Computed values

When cobalt nickel cadmium nitride (Co3Ni3Cd2N2) (space group #47) (+3% uniaxial strain along [100]) is calculated with DFT (PBEsol), the computed band gap is 0.00 eV.
We ran r2SCAN meta-GGA on Pb4C3Ge (space group #38) and found that its length of lattice vector a is 3.873 angstrom, its unit-cell parameter b is 7.984 angstrom, its lattice constant c is 11.35 angstrom, its mass per unit volume is 8.871 g/cc, its nearest-neighbor distance averaged over all atoms is 2.367 angstrom and its shortest C–X distance (X in the first shell) is 2.291 angstrom.
We ran DFT (PBEsol) on B2 TiCu (remark: without LO-TO splitting) and found that its highest phonon wavenumber at q = 0 (without LO–TO splitting) is 210 cm^-1.
When hafnium cobalt nickel silicide (HfCoNiSi2) (space group #119) (+2.4% biaxial strain in the (110) plane) is calculated with DFT (PBEsol), the magnetic moment is 0.07 μ_B/atom.
When tin lead germanide (SnPbGe2) (space group #160) is calculated with MACE-MPA-0 (machine-learned potential), the mean atomic volume is 30.3 Å³ per atom.
When gold gallium aluminum chloride (Au6GaAlCl12) (space group #166) is calculated with DFT (PBEsol), the mass per unit volume is 6.193 g/cc, the nearest-neighbor distance averaged over all atoms is 2.426 angstrom, the length of lattice vector a is 8.232 angstrom, the lattice constant c is 23.36 angstrom and the average distance from the Cl site to the atoms in its nearest-neighbour shell is 2.340 angstrom.
When In2Al5PAs6 (space group #8) (+1.8% shear strain between [100] and [010]) is calculated with DFT (PBE), the average electron effective mass is 0.08 mₑ.
When yttrium scandium nitride (YScN2) (space group #123) is calculated with PET-MAD-S 1.6 (machine-learned potential) (remark: without LO-TO splitting), the highest phonon wavenumber at q = 0 (without LO–TO splitting) is 514 cm^-1.
We ran DFT (PBE) on MgAl2HfO6 (space group Pmma) (Pmma order with 33% unlike pairs) and found that its relative energy E_rel (reference: Imm2 ordering) is 32.67 meV atom⁻¹.
When strontium calcium molybdenum oxide (Sr2CaMoO6) (space group #225) (at 8 GPa) is calculated with DFT (PBE) (remark: doubtful), the directionally averaged hole effective mass (harmonic mean) is 1.509 mₑ.
We ran r2SCAN meta-GGA on Ga3SbN4 (space group P-43m) and found that its mean density of states in a window of roughly ±0.2 eV centred on EF is 0.220 states/eV per atom.
When a two-dimensional crystal of ordered W0.5Mo0.5S2 is calculated with DFT-LDA, the computed band gap is 1.86 eV.
We ran DFT (PBEsol) on strontium calcium zirconium oxide (SrCaZr2O6) (space group #121) (-1% uniaxial strain along [001]) and found that its mean atomic volume is 13.3 Å³ per atom.
When ZrNb7 (space group P2/m) is calculated with DFT (PBEsol), the mean atomic volume is 17.9 Å³ per atom.
When ordered Hf0.5Zr0.5O2 (space group #88) (+4.5% biaxial strain in the (001) plane, other dimensions held) is calculated with HSE06@PBE, the computed lowest direct band-gap energy E_dir is 5.593 eV.
When ordered Hf0.6Zr0.4C (space group #12) (-0.8% uniaxial strain along [001]) is calculated with DFT (PBE), the mean atomic volume is 12.7 Å³ per atom.
When ScWSiGe (space group #26) is calculated with SevenNet-l3i5 (machine-learned potential) (remark: doubtful: it relaxed to a cell whose proportions differ from the given one's by over 8%), the bulk modulus K is 160 GPa.
We ran DFT (PBEsol) on magnesium cobalt germanide (MgCo6Ge6) (space group #191) (+3% biaxial strain in the (0001) plane) and found that its length of lattice vector a is 5.143 angstrom, its lattice constant c is 7.533 angstrom, its mass per unit volume is 7.831 g/cc, its nearest-neighbor distance averaged over all atoms is 2.416 angstrom, its shortest Ge–X distance (X in the first shell) is 2.397 angstrom and its distance from germanium to the furthest atom in its first coordination sphere is 2.655 angstrom. When unstrained MgCo6Ge6 (P6/mmm) is measured, a = 5.071, c = 7.745 Å (diffraction).
We ran DFT (PBE) on Hf3ZrO8 (space group P-42m) (+1% uniaxial strain along [001]) and found that its elastic strain energy is 0.767 meV atom⁻¹ and its uniaxial stress (tension positive) is 2.238 GPa.
We ran PBE+D3(BJ) on Sn3SSe5 (space group P3m1) (-4.5% uniaxial strain along [0001]) and found that its mean atomic volume is 24.2 Å³ per atom.
We ran MACE-MPA-0 (machine-learned potential) on W4GeSi7 (space group Amm2) (remark: without LO-TO splitting) and found that its highest phonon wavenumber at q = 0 (without LO–TO splitting) is 398 cm^-1.
We ran r2SCAN+D3(BJ) on Ca3Ag3P2Bi (space group P-6) and found that its mean atomic volume is 21.6 Å³ per atom.
We ran DFT-LDA on thallium sodium iodide (TlNaI2) (space group #123) and found that its mean atomic volume is 32.2 Å³ per atom.
We ran DFT (PBE) on ordered Ge0.7Si0.3 (space group #160) and found that its average electron effective mass is 0.04 mₑ.
When zirconium iron bismuth telluride (Zr2FeBiTe2) (space group #115) is calculated with DFT-LDA, the magnetic moment is 0.34 μ_B/atom.
When BN (space group F-43m) is calculated with DFT-LDA, the ΔHf is -1.60 eV/atom. In the lab, it shows a formation enthalpy of -266.9 kJ/mol, or -1.383 eV/atom (powder, 298.15 K, fluorine bomb calorimetry).
We ran DFT (PBEsol) on Hg4S2TeSe (space group #115) and found that its mean atomic volume is 28.5 Å³ per atom.
We ran PBE+D3(BJ) on In2Ga2SSe3 (space group #156) (-1% biaxial strain in the (0001) plane) and found that its ε⊥ (normal to the (0001) plane) is 0.652 %.
When ordered InP0.5As0.5 (space group #115) (-1% biaxial strain in the (100) plane) is calculated with DFT-LDA, the lattice constant c is 5.870 angstrom, the mass per unit volume is 5.403 g/cc, the nearest-neighbor distance averaged over all atoms is 2.543 angstrom, the shortest In–X distance (X in the first shell) is 2.526 angstrom, the distance from indium to the furthest atom in its first coordination sphere is 2.591 angstrom and the ε⊥ (normal to the (100) plane) is 0.746 %.
We ran PET-OMAD-S (machine-learned potential) on Al3PAs2 (space group #119) and found that its lowest zone-center optical phonon frequency (negative if imaginary) is 83.04 cm^-1.
When NaYPd10 (space group P6/mmm) (+0.8% uniaxial strain along [0001]) is calculated with DFT (PBE), the mean density of states in a window of roughly ±0.4 eV centred on EF is 0.818 states/eV per atom.
We ran HSE06 hybrid DFT on Ga4P2AsSb (space group #160) and found that its computed lowest direct band-gap energy E_dir is 0.419 eV.